First-principles data

sodium indium oxide NaInO<sub>2</sub> [R-3m, no. 166]; optB86b-vdW; enthalpy of formation: -1.79 eV atom⁻¹
Sc-Au compound ScAu<sub>2</sub> [I4/mmm, no. 139]; rev-vdW-DF2; lattice parameter along the a axis: 3.539 Å; unit cell dimension c: 8.755 Å; vs measured: a = 3.508, c = 8.725 Å (MoSi2 type)
AgCs<sub>2</sub>SbCl<sub>6</sub> double perovskite; r2SCAN+D4; enthalpy of formation: -1.56 eV atom⁻¹
dysprosium gallium garnet (Ga<sub>5</sub>Dy<sub>3</sub>O<sub>12</sub>); revPBE+D3; lattice parameter along the a axis: 12.338 Å; vs measured: a = 12.306 Å (300 K, diffraction)
BiTeCl [P6<sub>3</sub>mc, no. 186]; GGA-PBE; lattice parameter along the a axis: 4.306 Å; unit cell dimension c: 13.978 Å; vs measured: a = 4.245, c = 12.399 Å (hexagonal layered low-pressure phase, single crystal, single-crystal XRD)
CsCl-type RuHf; r2SCAN+D3; enthalpy of formation: -0.87 eV atom⁻¹; vs measured: formation enthalpy -183.6 kJ/mol (calorimetry)
mercury fluoride HgF [I4/mmm, no. 139]; HSE06, corrected for spin-orbit coupling; enthalpy of formation: -1.26 eV atom⁻¹; vs measured: formation enthalpy -485 kJ/mol for Hg2F2 (298 K)
barium tin sulfide BaSn<sub>2</sub>S<sub>5</sub> [Pccn, no. 56]; DFT-LDA; enthalpy of formation: -0.90 eV atom⁻¹
corundum-type V2O3 [R-3c]; r2SCAN+U; longitudinal wave velocity v<sub>l</sub>: 8.40 km s⁻¹; transverse speed of sound: 4.46 km s⁻¹; Debye temperature θ<sub>D</sub>: 684 K; vs measured: longitudinal speed of sound 7.517 km/s (α-Al2O3 type (trigonal), single crystal, 273 K, Hill average, ultrasonic pulse), transverse speed of sound 4.058 km/s (α-Al2O3 type (trigonal), single crystal, 273 K, Hill average, ultrasonic pulse), Debye temperature 621.3 K (α-Al2O3 type (trigonal), single crystal, 273 K, from elastic constants, from Hill average moduli, ultrasonic pulse)
MnP-type NiSi [Pnma]; vdW-DF3-opt2; enthalpy of formation: -0.51 eV atom⁻¹; vs measured: formation enthalpy -86.3 kJ/mol
potassium iron oxide KFeO<sub>2</sub> [Pbca, no. 61]; HSE06+D3; lattice parameter along the a axis: 5.543 Å; cell length b: 11.118 Å; unit cell dimension c: 15.783 Å; vs measured: a = 5.6, b = 11.26, c = 15.941 Å (320 K, neutron powder diffraction, on the paper's own axes)
C15 Zn<sub>2</sub>Zr [Fd-3m, no. 227]; LAK; magnetic moment: 0.39 μB/atom; vs measured: saturation moment per atom 0.04 μB (ground state)
alpha-BeH<sub>2</sub> [Ibam, no. 72]; DFT-LDA; elastic tensor component C<sub>33</sub>: 100 GPa; elastic tensor component C<sub>44</sub>: 34.5 GPa; elastic tensor component C<sub>66</sub>: 28.3 GPa
CdK<sub>3</sub>B<sub>5</sub>O<sub>10</sub> [P2<sub>1</sub>/c, no. 14]; r2SCAN+rVV10 (remark: it relaxed far from the starting structure); cohesive energy E<sub>coh</sub>: 5.81 eV atom⁻¹
Ni<sub>2</sub>LuB<sub>2</sub>C [I4/mmm, no. 139]; vdW-DF2; enthalpy of formation: -0.43 eV atom⁻¹
monoclinic ZrLi<sub>2</sub>O<sub>3</sub> [C2/c, no. 15]; RPBE; mean atomic volume: 10.8 A^3/atom